Simulation summary

Compound & Space group & System & Theory & Remark & Result & measured \\
\hline
rhombohedral C$_2$InV (11$\bar{2}$0) surface & R3m & slab thickness = 8.5 Å & HSEsol & - & calculated minimum vertical band gap 0.959 eV & - \\
monoclinic HZO (HfZrO$_4$) & P2$_1$/m & neutral missing O atom (site 1 of 4), calculated in a cell of 24 atoms & GGA-PBEsol & - & calculated largest gap near E$_F$ 2.918 eV; calculated E$_{gap}$ (HOMO-LUMO) 1.046 eV & - \\
rhombohedral ClMnPZn & R3m & - & MACE-MPA-0+D3(BJ) (machine-learned potential) & not the ground state; without LO-TO splitting & ω$_{max}$(Γ) 352 cm⁻¹ & - \\
orthorhombic Mg$_3$O$_4$Zn & Cmmm & - & GGA-PBEsol & - & heat of formation -2.42 eV atom⁻¹ & - \\
trigonal Ag$_2$Au (10$\bar{1}$1) surface & P$\bar{3}$m1 & slab thickness = 12.0 Å & GGA-PBE & - & average DOS within approximately ±0.2 eV of the Fermi level 0.303 states/eV per atom & - \\
CsI & Fm-3m & neutral Cs vacancy, 32-atom cell & PBEsol+D3(BJ) & doubtful: the moment doesn't fit the electron count, so bands are partly filled on this k-mesh & net spin magnetization integrated over the cell 0.838 μ_B; highest spin moment of any atom 0.054 μ_B & - \\
trigonal GaInSeTe & P3m1 & I replacing Te (next to 3 Ga), 1/8 substitution & PBE+D3(BJ) & doubtful & substitution energy 0.37 eV & - \\
hexagonal potassium phosphide (K$_3$P) & P6$_3$/mmc & (0001) surface, slab thickness = 15.2 Å & HSE & - & calculated minimum vertical band gap 0.819 eV & - \\
anatase-type zirconium oxide & I4$_1$/amd & Nb replacing Zr, 1/10 substitution & GGA-PBEsol & - & substitution energy 3.29 eV & - \\
rhombohedral sodium bismuth sulfide (NaBiS$_2$) & R$\bar{3}$m & (11$\bar{2}$0) surface, slab thickness = 8.1 Å & optB88-vdW & - & calculated minimum vertical band gap 1.839 eV & NaBiS2 (alloy, Fm-3m): band gap = 1.4 eV (nanostructure, optical absorption) \\
orthorhombic CSi$_5$ & Amm2 & - & GGA-PBE & - & calculated density 2.499 g/cm³; average nearest-neighbor distance ⟨d$_{NN}$⟩ 2.097 Å; lattice parameter a 5.925 Å; lattice parameter b 3.584 Å; length of lattice vector c 19.08 Å; avg. distance from C to its 4 NNs 1.954 Å & - \\
monoclinic As$_4$Ca$_3$GaLiSr & Cm & - & PET-OMat-S (machine-learned potential) & - & atomic volume 25.4 A^3/atom & - \\
orthorhombic CdSb$_4$Zn (110) surface & F222 & slab thickness = 4.6 Å & DFT-LDA & - & E$_{vac}$ − E$_{CBM}$ 3.99 eV & - \\
monoclinic Pt$_2$SSe$_3$ & Pm & free-standing 2D crystal, 1 ML & r²SCAN & doubtful & E$_{vac}$ − E$_{CBM}$ 4.34 eV & - \\
CuPt-ordered InAlP2 & R3m & neutral P vacancy (next to 3 Al and 1 In), 28-atom cell & BLYP & - & calculated largest gap near E$_F$ 0.916 eV; calculated E$_{gap}$ (HOMO-LUMO) 0.000 eV & Al0.5In0.5P (alloy, F-43m): smallest direct gap = 2.61 eV (film, 6e+17 carriers per cm³, p-type cladding layer in laser structure, photoreflectance) \\
rock-salt zirconium mononitride & - & O replacing N, 1/16 substitution & GGA-PBEsol & - & average DOS within approximately ±0.4 eV of the Fermi level 0.320 states/eV per atom & - \\